{"compound": "AuFNa6Te2", "space_group": "Fm-3m", "method": "PBE", "calculated bandgap [eV]": 1.74}
{"compound": "SrRhF8", "space_group": "P-1", "method": "r2SCAN", "calculated bandgap [eV]": 0.58}
{"compound": "DyNaSe2", "space_group": "R-3m", "method": "HSE06", "remark": "4f levels left out", "calculated bandgap [eV]": 2.59}
{"compound": "IrRhSi2Y", "space_group": "P4/nmm", "method": "PBE", "calculated bandgap [eV]": 0.00}
{"compound": "Ge2Re3SiTi3", "space_group": "P-62m", "method": "r2SCAN", "calculated bandgap [eV]": 0.00}
{"compound": "CrTlVZr", "space_group": "F-43m", "method": "r2SCAN+rVV10", "calculated bandgap [eV]": 1.04}
{"compound": "Cl6Cs3Lu", "space_group": "R-3c", "method": "HSE06", "calculated bandgap [eV]": 6.44}
{"compound": "KRhS2", "space_group": "R-3m", "method": "DD-r2SCANH with spin-orbit coupling", "calculated bandgap [eV]": 2.12}
{"compound": "BaCs2I6Sr", "space_group": "P2_1/c", "method": "r2SCAN+rVV10", "calculated bandgap [eV]": 4.05}
{"compound": "AlInLi2S4", "space_group": "I-4", "system": "start: r²SCAN", "method": "GW (G₀W₀@r2SCAN)", "calculated bandgap [eV]": 4.82}
{"compound": "LuMg2O6Ta", "space_group": "Cm", "method": "HSE06", "calculated bandgap [eV]": 5.33}
{"compound": "LiMoO2", "space_group": "F-43m", "method": "HSE06", "calculated bandgap [eV]": 2.77}
{"compound": "NaO8TlW2", "space_group": "I-4", "method": "DD-r2SCANH with spin-orbit coupling", "calculated bandgap [eV]": 3.13}
{"compound": "Al3N4Sc", "space_group": "Pmn2_1", "method": "HSE06", "calculated bandgap [eV]": 5.05}
{"compound": "Co4Fe2GaSi", "space_group": "P4/mmm", "method": "r2SCAN", "calculated bandgap [eV]": 0.00}
{"compound": "Na2O3Rh", "space_group": "C2/m", "method": "r2SCAN", "calculated bandgap [eV]": 0.00}
{"compound": "CoLu2O6Rh", "space_group": "P2_1/c", "method": "HSE06", "calculated bandgap [eV]": 2.70}
{"compound": "AlO6RbTi2", "space_group": "Immm", "method": "HSE06", "calculated bandgap [eV]": 4.81}
{"compound": "Cs3F6Sb", "space_group": "I4", "method": "HSE06", "calculated bandgap [eV]": 5.56}
{"compound": "Li5Mn3O8", "space_group": "C2/m", "method": "r2SCAN+U", "calculated bandgap [eV]": 0.93}
{"compound": "As2GeTe4", "space_group": "C2/m", "method": "HSE06", "calculated bandgap [eV]": 0.00}
{"compound": "BeGeN2", "space_group": "Cm", "method": "HSE06", "calculated bandgap [eV]": 4.66, "lab value": "BeGeN2 (Pmc21): band gap 4.9 eV (powder, diffuse reflectance)"}
{"compound": "BaIrMnO6", "space_group": "P-31c", "method": "r2SCAN+U", "calculated bandgap [eV]": 0.54}
{"compound": "orpiment (As2S3)", "method": "an optimally tuned hybrid with spin-orbit coupling", "calculated bandgap [eV]": 2.94, "lab value": "band gap 2.5 eV (monoclinic)"}